DFT results

r2SCAN run on Zr6CO2 (space group P-31m, #162), (10-10) surface plane, d_slab = 14.6 Å finished: average DOS within approximately ±0.2 eV of the Fermi level = 0.744 states/eV per atom
PET-MAD-S 1.6+D3(BJ) (machine-learned potential) run on ordered WS1.5Se0.5 (space group P21/m, #11) finished: volume = 18.7 Å³/atom
PET-OMat-S (machine-learned potential) run on ZrCrNi4 intermetallic (space group F-43m, #216), substitutional tantalum impurity at the zirconium site, 1 out of 4 (remark: not the ground state) finished: ΔE_sub = 0.64 eV
HSE06 run on Ga5InTe3Se3, neutral selenium vacancy (site 1 of 3) in a sheet, pure-element reservoirs, 36-atom supercell (remark: doubtful: it includes the strain energy of another functional's geometry) finished: formation energy = 2.83 eV
vdW-DF2 run on Sc4Pd2AgIn intermetallic (space group R-3m, #166), neutral palladium vacancy, pure-element reservoirs, 32-atom supercell (remark: doubtful: it includes the strain energy of another functional's geometry) finished: formation energy = 2.38 eV
r2SCAN run on InGa2Al3P6 (indium gallium aluminum phosphide) (space group R3, #146) finished: D_calc = 3.404 g/cm³, average nearest-neighbor distance = 2.377 Å, cell length a = 6.763 Å, unit-cell edge length c = 19.25 Å, average bond length from P to its 4 closest atoms = 2.398 Å
GAM run on HfPdNiAl intermetallic (space group P63mc, #186), (11-20) surface plane, d_slab = 10.4 Å finished: electron work function = 4.22 eV
HSE06 run on SrScHfPt2, (100) film, about 9 Å thick, with Ni for the outermost Pt (remark: doubtful: this k-mesh is coarse for a metal) finished: electron work function = 3.12 eV
PET-OMat-S (machine-learned potential) run on VW2Fe4Ga (space group Pmmm) finished: transverse elastic wave velocity in the polycrystal = 2.195 km/s, ΘD (elastic) = 314.7 K
r2SCAN run on Sr2MoAgO6 (strontium molybdenum silver oxide) (space group C2/m, #12) finished: average DOS within approximately ±0.4 eV of the Fermi level = 0.213 states/eV per atom
r²SCAN+D3(BJ) run on MgCu6Zn6 (space group P6/mmm), neutral Zn vacancy (6-fold site), 39-atom cell finished: average DOS within approximately ±0.4 eV of the Fermi level = 0.281 states/eV per atom
HSE06 run on MgSnP (magnesium tin phosphide) (space group R-3m, #166) (remark: doubtful) finished: theoretical minimum direct band gap = 0.217 eV
PBEsol run on NiNbGe2 (space group P4/nmm), (101) surface, 10.1 Å film finished: average DOS within approximately ±0.2 eV of the Fermi level = 0.778 states/eV per atom, highest spin magnetic moment among all atomic sites = 0.000 μB
PBEsol run on ordered Cd0.2Hg0.6Zn0.2S (space group Cm, #8), neutral antisite mercury on the sulfur sublattice (site 1 of 5), 30-atom supercell (remark: doubtful) finished: net spin magnetization integrated over the cell = 0.094 μB
vdW-DF2 run on TiTaSi4 (titanium tantalum silicide) (space group F222, #22) finished: average DOS within approximately ±0.4 eV of the Fermi level = 0.284 states/eV per atom
r²SCAN+rVV10 run on Ba2CaPbTi4O12 (space group Fmm2) finished: formation energy from the elements = -3.25 eV atom⁻¹
HSE06 run on SnGe2 (tin germanide) (space group Imma, #74), (100) surface plane, H-terminated 8.4 Å slab finished: CBM depth below vacuum = 3.41 eV
HSE06 run on AuAg12Sn3 intermetallic (space group Amm2, #38), neutral antisite tin on the silver sublattice (site 1 of 7), 32-atom supercell finished: average DOS within approximately ±0.4 eV of the Fermi level = 0.234 states/eV per atom
r²SCAN+rVV10 run on ordered PbS0.5Se0.5 (space group Cm, #8) finished: formation energy from the elements = -0.70 eV atom⁻¹
r2SCAN run on Fe2Al (space group I4/mmm), (100) surface, 7.2 Å film finished: average nearest-neighbor distance = 2.450 Å, film thickness measured between the outermost atomic centers = 5.940 Å, minimum nearest-neighbour distance = 2.386 Å
PET-OMat-S (machine-learned potential) run on Mg4ZnGa (space group P4/mmm) (remark: without LO-TO splitting) finished: top zone-centre optical mode = 215 cm-1
LDA run on Mg3Ge2 (magnesium germanide) (space group P43212, #96), (100) surface plane, d_slab = 8.0 Å finished: average DOS within approximately ±0.2 eV of the Fermi level = 0.230 states/eV per atom
r2SCAN run on BaPd2P4 (space group I4/mmm) finished: cell length a = 6.830 Å, unit-cell edge length c = 5.986 Å, D_calc = 5.638 g/cm³, average nearest-neighbor distance = 2.419 Å, average bond length from Pd to its 4 closest atoms = 2.389 Å; vs experiment: a = 6.831, c = 5.936 Å (single crystal, single-crystal X-ray diffraction)
PBEsol run on Mg7Sn intermetallic (space group I4/mmm, #139), (100) surface plane, d_slab = 8.9 Å (remark: doubtful) finished: average DOS within approximately ±0.2 eV of the Fermi level = 0.441 states/eV per atom